Simulation summary

## W2Ru3Ni in Cm, monoclinic
GGA-PBEsol results
density of states within about 0.2 eV of the Fermi energy: 1.060 states/eV per atom

## SrLa2HfO6 in R-3, rhombohedral
HSE06 results
heat of formation: -3.49 eV/atom

## Ga4NPAs2 in Pmm2
CAM-B3LYP results
calculated energy gap: 3.30 eV

## KHF2 in P63/mmc
r²SCAN results
remark: doubtful: two programs disagree under PBEsol
c33: 48.06 GPa
νH: 0.425
transverse elastic wave velocity in the polycrystal: 1.426 km s⁻¹
Debye temperature derived from elastic moduli: 187.6 K

## W2CoAg in Pmm2, orthorhombic
SevenNet-l3i5 (machine-learned potential) results
remark: without LO-TO splitting
ω_max(Γ): 232 cm^-1

## CuAlF4 in P-43m, cubic, at 2 GPa
LDA results
remark: doubtful
hole effective mass mh* harmonically averaged over directions: 7.158 m_0

## Ga2Al3N5 in C2/m
r²SCAN results
mean atomic volume: 8.7 Å³ per atom

## Ge2SnS2Te in P3m1, trigonal
HSE06 results
calculated Eg^dir: 0.805 eV

## VB2 (vanadium diboride) in R-3m, rhombohedral, on the lattice of CrB2
HSE06 results
calculated energy gap: 0.00 eV
experiment: unstrained VB2 (phase not stated): band gap = 0 eV (metallic, no gap)

## Co2PtPd in Pmmm, orthorhombic
LDA results
magnetocrystalline anisotropy per atom (positive favours an easy axis over an easy plane): 0.379 meV atom⁻¹
K_MCA (> 0 for an easy axis): 4.873 MJ/m³
orbital magnetic moment μL of the most magnetic species: 0.079 Bohr magnetons
νH: 0.291
longitudinal acoustic velocity (polycrystalline average): 5.488 km s⁻¹
transverse elastic wave velocity in the polycrystal: 2.981 km s⁻¹

## RuNiCu9Al in P3m1, trigonal
GGA-PBEsol results
unit-cell edge length a: 4.043 angstrom
unit-cell parameter c: 9.968 angstrom
mass per unit volume: 8.927 g/cm3
mean nearest-neighbour (NN) spacing: 2.443 angstrom

## GeH3BrClF in Pnma, orthorhombic
rVV10 results
calculated energy gap: 2.19 eV

## β-beryllium monoxide, +1% biaxial strain in the (001) plane
PET-OMAD-S+D3(BJ) (machine-learned potential) results
lowest zone-center optical phonon frequency (negative if imaginary): 162.7 cm^-1

## C2H4N2Se2 in P21/c, monoclinic
HSE06+D3 results
calculated Eg^dir: 2.736 eV
hole effective mass mh* harmonically averaged over directions: 1.277 m_0

## BaZn2As2 in P-3m1, trigonal
BEEF-vdW results
heat of formation: -0.66 eV/atom

## Al4N2PAs in Cm, monoclinic, on the lattice of Ga4N2PAs
MS-B86bl results
density of states within about 0.2 eV of the Fermi energy: 0.068 states/eV per atom

## Ba2HfFeO6 in Fm-3m
CHGNet 0.3.0 (machine-learned potential) results
bulk modulus K: 118 GPa

## NiAs-type magnesium telluride in P63/mmc, hexagonal, -0.5% uniaxial strain along [1-100]
HSE06 results
calculated energy gap: 1.47 eV
experiment: unstrained MgTe (phase not stated): band gap = 3.5 eV (approximate value)

## C10H6O6 in C2/c, at 4.5 GPa
HSE06+D3(BJ) results
calculated Eg^dir: 3.112 eV
hole effective mass mh* harmonically averaged over directions: 1.703 m_0

## CaAl2Sb2 in R-3m, rhombohedral
LDA results
calculated energy gap: 0.00 eV

## MgHg2Zn2Te5 in C222, orthorhombic
LAK results
remark: doubtful: it includes the strain energy of another functional's geometry
heat of formation: -0.42 eV/atom

## Pb5S2SeTe2 in I4mm, tetragonal
LAK results
hole effective mass mh* harmonically averaged over directions: 0.381 m_0
median optical transition energy: 3.087 eV

## CoCu6 in R-3m
r²SCAN results
magnetic moment per atom: 0.25 Bohr magnetons per atom

## Co5Ni3Pt2 in Amm2, orthorhombic, +2.25% shear strain between [010] and [001]
PET-OMat-S (machine-learned potential) results
elastic strain energy: 1.761 meV atom⁻¹
σ_shear: 2.097 GPa

## Ac2HfN2S2 in I4/mmm, tetragonal
SevenNet-l3i5+D3(BJ) (machine-learned potential) results
remark: without LO-TO splitting
ω_max(Γ): 575 cm^-1

## Pb2SSe, sheet, -1.6% biaxial strain in its plane
LDA results
calculated energy gap: 1.15 eV

## Bi3As5Te6 in Pm, monoclinic, +2% biaxial strain in the (001) plane, other dimensions held
MACE-MPA-0+D3(BJ) (machine-learned potential) results
elastic strain energy: 7.118 meV atom⁻¹
average in-plane stress (tensile positive): 1.908 GPa

## Rb3AuGe4 in Pmmn, on the lattice of Cs3AuGe4
r2SCAN+SOC results
calculated Eg^dir: 1.057 eV

## TaTiW2 in Pm-3m, cubic
PET-OMat-S (machine-learned potential) results
Hill-averaged shear modulus GH: 34.71 GPa
modulus of elasticity (Hill average): 98.46 GPa
largest normal-mode wavenumber at the simulation cell's Brillouin-zone center: 256.2 cm^-1
configurational energy (Fm-3m ordering taken as zero): 7.105 meV atom⁻¹
νH: 0.418
longitudinal acoustic velocity (polycrystalline average): 4.074 km s⁻¹

## CoSnAl2 in Cmcm, orthorhombic
HSE06 results
heat of formation: -0.07 eV/atom

## stannite CZSiS, +1.6% biaxial strain in the (110) plane
HSE06 results
remark: doubtful: the cell isn't fully relaxed
mean atomic volume: 18.6 Å³ per atom
experiment: unstrained Cu2ZnSiS4 (Pmn21): volume = 18.26 Å³/atom (296 K, diffraction)

## CdZn3Te4 in P-4m2, tetragonal
Stillinger-Weber (force field) results
Hill-averaged shear modulus GH: 20.09 GPa
modulus of elasticity (Hill average): 53.10 GPa
c11: 82.57 GPa
c12: 30.56 GPa
c13: 37.51 GPa
c33: 69.38 GPa